First-principles data

[G0W0 from r2SCAN, before the exciton] Li6Si2O7 in P-421m: calculated G0W0 band gap without excitonic effects = 8.40 eV
[r2SCAN meta-GGA] ordered Mg0.5Cd0.5 in Pmma, no. 51: bulk modulus B = 51 GPa
[HSE06 hybrid DFT] BaCr2O4 in Pmmn, no. 59: calculated direct gap E_g^dir = 4.11 eV, density ρ = 5.42 g/cc, decomposition energy (negative if stable) = -82 meV per atom; vs experiment: BaCr2O4 (orthorhombic): density 4.9 g/cm³
[the RPA on formation and cohesion (on r2SCAN's orbitals)] chalcopyrite CdP2Sn (remark: from white Sn): compound formation energy from RPA total energies = -0.17 eV atom⁻¹; vs experiment: formation enthalpy -89.8 kJ/mol
[r2SCAN meta-GGA] K4BaNb5O15 in C2/m, (010) surface: vacuum work function = 2.6 eV
[r2SCAN+rVV10] AgHg2InSe4 in I-42m, no. 121: enthalpy of formation = -0.4 eV atom⁻¹
[r2SCAN meta-GGA] ZrMoO5 in C2/c, (100) surface: surface energy γ = 0.5 J/m²
[derived from the RPA on the volume (on r2SCAN's orbitals)] Li2O4W-IV: RPA mass density = 6.09 g/cc
[r2SCAN+rVV10] SrY2Te4 in P2/m: net spin moment = 0.0 μ_B/atom
[r2SCAN meta-GGA] Al2SnO5 in Cmcm: enthalpy of formation = -2.7 eV atom⁻¹
[r2SCAN meta-GGA] ThFeCo4 in P-6m2: largest local moment = 2.78 Bohr magnetons, J_s = 1.12 T, Fermi-level spin polarization magnitude = 78.7 %
[derived from the RPA on the spins' coupling (on r2SCAN+U's orbitals)] FeSO4·4H2O in P21/c (remark: too small to rank the orders): ΔE_RPA = E(FM) − E(lowest antiparallel order) = 0.1 meV per magnetic atom
[HSE06 hybrid DFT] BeGeAs2 in I-42d: calculated bandgap energy = 1.3 eV
[r2SCAN meta-GGA] CrB-type AlHf: enthalpy of formation = -0.5 eV atom⁻¹; vs experiment: formation enthalpy -79.79 kJ/mol (direct synthesis calorimetry)
[r2SCAN+U] Fe2KLiO12Si4 in C2, no. 5: enthalpy of formation = -2.6 eV atom⁻¹
[r2SCAN meta-GGA] VGe2 in P6222: net spin moment = 0.1 μ_B/atom